- CoNiSi₄ (R3̄m, no. 166): PBE mean density of states in a window of roughly ±0.4 eV centred on EF 0.196 states/eV per atom
- Si3C2Ge (C2221): GLLB-SC computed band gap 0.8 eV
- CMoV (I4̄m2, no. 119), (100)-oriented surface, 4.2 Å thin film: LDA (remark: doubtful: it includes the strain energy of another functional's geometry) E_surf 2.6 J m-2
- Hg₂Na, (10-10) film, roughly 14 Å in thickness, outermost Hg sites occupied by Ag: PBEsol (remark: doubtful) mean density of states in a window of roughly ±0.2 eV centred on EF 0.395 states/eV per atom
- CN₄Si₂ (Aea2, no. 41): PET-OMAD-S (machine-learned potential) volume per atom 13 Å³ per atom
- chalcopyrite silver selenogallate: SevenNet-l3i5+D3(BJ) (machine-learned potential) volume per atom 25 Å³ per atom; vs experimental value: volume 24.42 Å³/atom (diffraction)
- PbSc₂ (P6₃/mmc, no. 194), (101̄0)-oriented surface, 8.9 Å thin film: LDA mean density of states in a window of roughly ±0.2 eV centred on EF 1.601 states/eV per atom
- CuO₂Sn (P4/nmm, no. 129): PBEsol volume per atom 16 Å³ per atom